First-principles data

When ordered Sn₀.₅Si₀.₅O₂ (C2) is calculated with GGA-PBEsol, the volume is 18 A^3/atom.
We ran GGA-PBE on MgCdZn2O4 (Pmm2) (-1% biaxial strain in the (100) plane) and found that its volume is 13 A^3/atom.
We ran r²SCAN on chalcopyrite cadmium germanium phosphide (I4̄2d) and found that its volume is 22 A^3/atom. When CdGeP2 (I-42d) is measured, the volume is 22.15 Å³/atom (diffraction).
When PtS2 (P-3m1) (+0.8% uniaxial strain along [1-100]) is calculated with PET-MAD-S 1.6+D3(BJ) (machine-learned potential) (remark: doubtful: it relaxed to a cell whose proportions differ from the given one's by over 8%), the volume is 19 A^3/atom. Experiment gives unstrained PtS2 (P-3m1) a volume of 18.26 Å³/atom (diffraction).
We ran GGA-PBEsol on ScGa₄InN₆ (Cm) and found that its volume is 12 A^3/atom.
We ran GGA-PBEsol on Al₂YLaO₆ (P4/mmm) and found that its volume is 10 A^3/atom.
We ran GGA-PBEsol on ordered CdS₀.₂Te₀.₈ (R3m) and found that its volume is 32 A^3/atom.
When TeSe (P3₂21) is calculated with r2SCAN+rVV10, the volume is 30 A^3/atom.